First-principles data

the ZnCd2STe2 (11-20) surface [P3m1] (film 6.5 angstroms in thickness) was studied in GGA-PBE, where its computed band gap equals 1.72 eV.
In experiments on WSi2 (hexagonal, P6222), the band gap is 0.4 eV (film, thermal gap from intrinsic region above 800 K, metastable phase, sheet resistivity vs temperature). the α-tungsten disilicide (110) surface (film 20.4 angstroms in thickness) was studied in GGA-PBE, where its computed band gap equals 0.00 eV.
Within GGA-PBEsol, CuZnCdMgO4 [Pm] is found to have a computed band gap of 0.00 eV.
Measurements on Ta2O5 (phase not stated) find a band gap of 4.2 eV (300 K). tantalum pentoxide [Pmmn] was studied in GGA-PBE, where its computed band gap equals 2.30 eV.
Within optB88-vdW, K4Sb2O5 [Amm2] (remark: doubtful: the gap is so narrow that the bands may be crossed or inverted) is found to have a computed band gap of 0.02 eV.
In2BAlN4 [I-4] was studied in PBE0+D4, where its computed band gap equals 3.24 eV.
Experiment gives AlGaO3 (alloy, R-3c) a band gap of 6.45 eV (film, XPS energy-loss onset). AlGaO3 [R-3] was studied in HSE06@PBE, where its computed band gap equals 5.88 eV.
GeSi2N4 [P21/m] was studied in HSE06@PBE, where its computed band gap equals 4.97 eV.